Crystal, Symmetry, System, expt., Theory, Remark, Result
Be3ZnO4, Amm2, sheared by +1.2% between the [001] and [010] axes, -, PBEsol, -, average nearest-neighbor distance ⟨dNN⟩ 1.659 Å; shortest O–neighbor distance in the first coordination shell 1.587 Å; longest O–X distance (X = first-shell neighbor) 1.947 Å
Ga2TeSe, P-6m2, -, "GaTe0.5Se0.5 (alloy, monoclinic, C2/m): band gap = 1.8 eV (nanostructure, photoluminescence)", HSE06@PBE, -, calculated smallest direct gap 0.681 eV
zinc-blende cadmium sulfide, F-43m, -, volume = 24.81 Å³/atom (diffraction), PBEsol, -, volume per atom 24.7 Å3/atom
ordered Sn0.25Si0.25Ge0.5, R3m, -, -, r²SCAN, -, D(E) averaged from about 0.2 eV below to about 0.2 eV above EF 0.027 states/eV per atom
GaSbSe2Te, -, 2D sheet, -, PBEsol, doubtful, IP 5.26 eV
SrAgSH, P4/nmm, -, -, r²SCAN, doubtful, hole effective mass (harmonic mean over directions) 1.058 m_0
tetragonal WO3, P4/ncc, +2.4% biaxial strain in the (001) plane, -, PBEsol, doubtful, hole effective mass (harmonic mean over directions) 1.678 m_0
Cu3Sn, P6_3/mmc, -, -, PBEsol, -, isotropic aggregate VS 2.246 km s⁻¹; Debye temperature (elastic) 312.8 K
TiGeO4, Cmmm, -1.6% isotropic strain within the (001) plane, -, rigid-ion Morse (force field), -, volume per atom 9.7 Å3/atom
ZnGa2Te4, C2, -, -, PET-OMat-S (machine-learned potential), -, volume per atom 31.7 Å3/atom
TaHfC2, P-6m2, -, -, PBEsol, -, heat of formation -0.24 eV atom⁻¹
LiFe6In3Sb3, P-6m2, -, -, PBEsol, -, heat of formation 0.02 eV atom⁻¹